We ran r2SCAN+rVV10 on C₇H₇N₃O₂S (space group P-1) and found that its E_form is -0.11 eV atom⁻¹.
We ran r²SCAN on Ca₃Co₄As₄ (space group I-43m) and found that its E_form is -0.66 eV atom⁻¹.
We ran r2SCAN+U on CeCrSbO6 (space group P-31c) and found that its E_form is -2.55 eV atom⁻¹.
We ran r²SCAN on Na2GeP2 (space group Ibam) and found that its E_form is -0.39 eV atom⁻¹.
We ran r²SCAN on Sr₂MgCu₃As₄ (space group P-4m2) and found that its E_form is -0.71 eV atom⁻¹.
We ran r²SCAN on Ba2Pd6SbP (space group R-3m) and found that its E_form is -0.77 eV atom⁻¹.
When La₂C₂O (space group C2/c) is calculated with r²SCAN, the E_form is -1.38 eV atom⁻¹.
We ran r²SCAN on FeCoPd2P2 (space group P-4m2) and found that its E_form is -0.47 eV atom⁻¹.
When Ag₁₂Au₃In (space group P4/mmm) is calculated with r²SCAN, the E_form is -0.05 eV atom⁻¹.
We ran r²SCAN on Sc₅Mg₄ (space group P6₃/mcm) and found that its E_form is 0.04 eV atom⁻¹.
When CuMgPtO₄ (space group Imma) is calculated with r²SCAN, the E_form is -1.32 eV atom⁻¹.
We ran r2SCAN+rVV10 on Sc3In2Te6 (space group C2/m) and found that its E_form is -1.06 eV atom⁻¹.
When BaHgPa₂O₇ (space group I-4m2) is calculated with r²SCAN, the E_form is -3.06 eV atom⁻¹.
When KNF₆ (space group R-3m) is calculated with r²SCAN, the E_form is -0.80 eV atom⁻¹.
We ran r2SCAN+rVV10 on K2UTiSe4 (space group P2/m) and found that its E_form is -1.53 eV atom⁻¹.
We ran r²SCAN on La₃RhSn (space group Amm2) and found that its E_form is -0.75 eV atom⁻¹.
When K₃Ca₂WO₆ (space group C2/m) is calculated with r2SCAN+U, the E_form is -2.44 eV atom⁻¹.
When CuAl (space group Pmmn) is calculated with r²SCAN, the E_form is -0.15 eV atom⁻¹. When CuAl (η2, C2/m) is measured, the formation enthalpy is -39.9 kJ/mol.
We ran r²SCAN on Sr₂PtO₃ (space group Immm) and found that its E_form is -2.26 eV atom⁻¹.
We ran r²SCAN on Li₂AgPaS₄ (space group P2/m) and found that its E_form is -1.38 eV atom⁻¹.
We ran r²SCAN on Ni5Pt2 (space group C2/m) and found that its E_form is -0.08 eV atom⁻¹.
We ran r2SCAN+U+rVV10 on RbScTiBr6 (space group C2/c) and found that its E_form is -1.79 eV atom⁻¹.
We ran r2SCAN+U on BaCo2Sn4O11 (space group C2/c) and found that its E_form is -1.97 eV atom⁻¹.
When Nb₅Ga₃ (space group I4/mcm) is calculated with r²SCAN, the E_form is -0.41 eV atom⁻¹. Experiment gives Nb5Ga3 (I4/mcm) a formation enthalpy of -212 kJ/mol, or -0.2747 eV/atom (powder, high-temperature direct synthesis calorimetry).
When Ru₆ZnSi₅ (space group Immm) is calculated with r²SCAN, the E_form is -0.60 eV atom⁻¹.
When CsKNbF₆ (space group P-31c) is calculated with r²SCAN, the E_form is -3.23 eV atom⁻¹.
We ran r2SCAN+U on CsAlVO(PO4)2·H2O (space group P21/c) and found that its E_form is -2.45 eV atom⁻¹.
When YMg₄Rh (space group Pmma) is calculated with r²SCAN, the E_form is -0.31 eV atom⁻¹.
We ran r²SCAN on LaCo₂Si (space group Cmcm) and found that its E_form is -0.39 eV atom⁻¹.
When Y3RuSi3 (space group Pnma) is calculated with r²SCAN, the E_form is -0.88 eV atom⁻¹.
When AcMg₂H₇ (space group P4₁2₁2) is calculated with r²SCAN, the E_form is -0.42 eV atom⁻¹.
When Fr₂NaCeBr₆ (space group Fm-3m) is calculated with r2SCAN+U, the E_form is -2.10 eV atom⁻¹.